Simulation summary

HSE06 gives TiVC in I41md a DOS within ~0.4 eV of EF of 0.410 states/eV per atom.
In the lab, LaLuO3 (Pnma) shows an optical gap of 5.6 eV (at an unstated temperature, on a single crystal). HSE06 predicts that LaLuO3 in Pnma has a computed minimum direct energy gap of 6.361 eV.
PBEsol gives Pb2Sn2S3Se in R3m a frequency of the lowest Γ-point optical mode (negative values denote imaginary frequencies) of 37.27 cm-1.
WC predicts that HfRuCu4 in F-43m has a DOS within ~0.2 eV of EF of 0.936 states/eV per atom.
PBEsol gives HfCuSn in F-43m a DOS within ~0.2 eV of EF of 0.497 states/eV per atom, a mean magnitude of the group velocity on the Fermi surface of 5.669 10⁵ m/s, an isotropic shear modulus μ (Hill approximation) of 58.50 GPa, a Young's modulus (Voigt–Reuss–Hill average) of 151.2 GPa, an elastic tensor component C11 of 207.8 GPa and an elastic tensor component C12 of 78.50 GPa.
Experiment gives Ga0.875In0.125Sb (alloy, F-43m) a thermal conductivity of 0.08 W/(cm K) (polycrystal, 300 K). r2SCAN gives InGa7Sb8 in F-43m an isotropic average of the lattice thermal conductivity tensor at 300 K of 21.09 W/mK and a Tr(κL)/3 at 300 K with zero isotopic mass variance of 21.38 W/mK.
HSE06 predicts that AgCuZnSiTe3Se in P1 has a D_calc of 5.566 g/cm³, an average nearest-neighbour interatomic distance of 2.487 angstrom, a unit-cell parameter a of 6.010 angstrom, a b-axis lattice constant of 6.055 angstrom, a length of lattice vector c of 7.279 angstrom and an average nearest-neighbor distance around Se (CN = 4) of 2.494 angstrom.
PET-OMat-S (machine-learned potential) predicts that La2NiPtZn in Cm has a highest Gamma-point phonon wavenumber of the calculated cell of 160.8 cm-1 and an enthalpy of mixing ΔH_mix from the Immm end members La2Ni2Zn and La2Pt2Zn of -7.488 meV/atom.
r2SCAN gives MgTaCo2 in P4/mmm a unit-cell parameter a of 3.040 angstrom, a length of lattice vector c of 6.200 angstrom, a D_calc of 9.366 g/cm³, an average nearest-neighbour interatomic distance of 2.608 angstrom, a minimum first-shell coordination distance d_min of Mg of 2.743 angstrom and a longest center-to-vertex distance in the Mg coordination polyhedron of 3.100 angstrom.
r2SCAN+D3(BJ)-ATM gives double perovskite Ba2ScTaO6 in Fm-3m a volume per atom of 13.9 A^3/atom.
LDA predicts that W2Ir3Zn in P4/mmm has a formation energy of -0.34 eV/atom.
r2SCAN+D3(BJ)-ATM predicts that Ba2ZnO3 in Pnma (remark: without LO-TO splitting) has a top zone-centre optical mode of 498 cm-1.
PBEsol predicts that MgHf2Pd3 in P4/mmm has a compression modulus of 119 GPa.
r2SCAN predicts that Al2CO in R-3m ((10-10) in-plane biaxial strain of +2.25%, no out-of-plane cell relaxation) has an average nearest-neighbour interatomic distance of 1.973 angstrom, a minimum first-shell coordination distance d_min of Al of 1.932 angstrom and a longest center-to-vertex distance in the Al coordination polyhedron of 2.243 angstrom.
r2SCAN predicts that SrMoF6 in I4/m (-1% [110] uniaxial strain) (remark: doubtful: two programs disagree under PBEsol) has a σ (uniaxial, tension positive) of -0.243 GPa.
LDA (VWN) gives Ga3BN3P in P3m1 a computed energy band gap of 0.41 eV.
vdW-DF3-opt1 predicts that Y2SnTe4 in C2/m (remark: doubtful: it includes the strain energy of another functional's geometry) has a formation energy of -1.07 eV/atom.
HSE06 gives Ti2N2Se in P-3m1 (remark: doubtful: it includes the strain energy of another functional's geometry) a formation energy of -1.45 eV/atom.
LDA gives AgAlSiTe3Se in P1 a formation energy of -0.26 eV/atom.
DD-PBE0 predicts that SnGeSeTe in P21/m (+2% strain along the [010] axis, no transverse cell relaxation) (remark: doubtful: the step to a band edge, which was taken from another method's bands, may not hold here) has a computed minimum direct energy gap of 0.718 eV.
optB88-vdW gives Pd5Ge in C2/m (remark: doubtful: it includes the strain energy of another functional's geometry) a formation energy of -0.24 eV/atom.
PET-OMat-S (machine-learned potential) predicts that Hf4C2SbP in P-6m2 has a formation energy of -0.97 eV/atom.
MACE-MPA-0 (machine-learned potential) predicts that HgAu5Cu2 in I4/mmm has a volume per atom of 17.1 A^3/atom.
r2SCAN+rVV10 gives SiZrCN in R3m (constrained to the AlZrCN lattice) a DOS within ~0.2 eV of EF of 0.318 states/eV per atom and a mean magnitude of the group velocity on the Fermi surface of 5.371 10⁵ m/s.
rMS-RPBEl predicts that TiV2C2 in C2/m has a volume per atom of 11.2 A^3/atom.
r2SCAN+D3(BJ) predicts that NiO2 in P63mc has a volume per atom of 9.8 A^3/atom.
PBEsol gives AuInTe4 in C2/m (+1.5% biaxial strain in the (001) plane) a unit-cell parameter a of 13.09 angstrom, a b-axis lattice constant of 4.283 angstrom, a length of lattice vector c of 7.296 angstrom, a D_calc of 8.103 g/cm³, an average nearest-neighbour interatomic distance of 2.827 angstrom and a minimum first-shell coordination distance d_min of In of 2.958 angstrom.
PBEsol gives MgIn2GeN4 in I-42m an elastic Debye temperature θD of 464.9 K.
Experimentally, TaPt2 (Cmcm) has a volume of 15.90 Å³/atom (diffraction). WC gives TaPt2 in Cmcm a volume per atom of 15.9 A^3/atom.
Measurements on unstrained Cu2ZnGeSe4 (tetragonal) find a band gap of 1.63 eV. HSE06 gives stannite-type Cu2ZnGeSe4 (-2% equibiaxial strain in (001)) a computed energy band gap of 0.93 eV.
SCAN0 gives Zn2GeSiSbP3 in P1 (constrained to the Zn2SnSiSbP3 lattice) a computed energy band gap of 2.10 eV.
MS0 predicts that BaGe3Si in I4mm has a DOS within ~0.2 eV of EF of 0.377 states/eV per atom.